DFT results

With DFT-r2SCAN, we obtain for Cu4Si (copper silicide) [I4/m] an average volume per atom of 11.6 A^3/atom.

Calculations on Nb2Ni2GeSi [P4mm] with MACE-MPA-0 (machine-learned potential) yield an average volume per atom of 14.2 A^3/atom.

With DFT-PBEsol, we obtain for kagome iron germanide an average volume per atom of 13.8 A^3/atom. Experimentally, FeGe (P213) has a volume of 12.89 Å³/atom (diffraction).

With HSE06+D3(BJ), we obtain for AsTeS2 [P1] an average volume per atom of 25.9 A^3/atom.

With DFT-PBEsol, we obtain for Ti2CuAg3 intermetallic [P-6m2] (biaxial ε_∥ = -1.5%, (11-20) plane) an average volume per atom of 15.3 A^3/atom.

Calculations on CdHgO2 (cadmium mercury oxide) [P63/mmc] with DFT-r2SCAN yield an average volume per atom of 16.4 A^3/atom. As measured, CdHgO2 (C2/m) has a volume of 15.04 Å³/atom (diffraction).

With LAK, we obtain for antifluorite magnesium silicide (biaxial ε_∥ = +2%, (111) plane) an average volume per atom of 21.7 A^3/atom. As measured, unstrained Mg2Si (Fm-3m) has a volume of 21.34 Å³/atom (diffraction).

Calculations on Cd3S2Se [Immm] with vdW-DF3-opt2 yield an average volume per atom of 21.2 A^3/atom.

With BEEF-vdW, we obtain for Au4Cu [I4/mmm] an average volume per atom of 17.4 A^3/atom.

Calculations on Cu2Pt3 [P-3m1] with LAK yield an average volume per atom of 15.7 A^3/atom.

Calculations on NbRu7 intermetallic [P-6m2] with DFT-r2SCAN yield an average volume per atom of 14.0 A^3/atom.

Calculations on CuAgZnSiSTe3 [P1] (biaxial ε_∥ = +1.6%, (001) plane) with MACE-MPA-0 (machine-learned potential) yield an average volume per atom of 27.0 A^3/atom.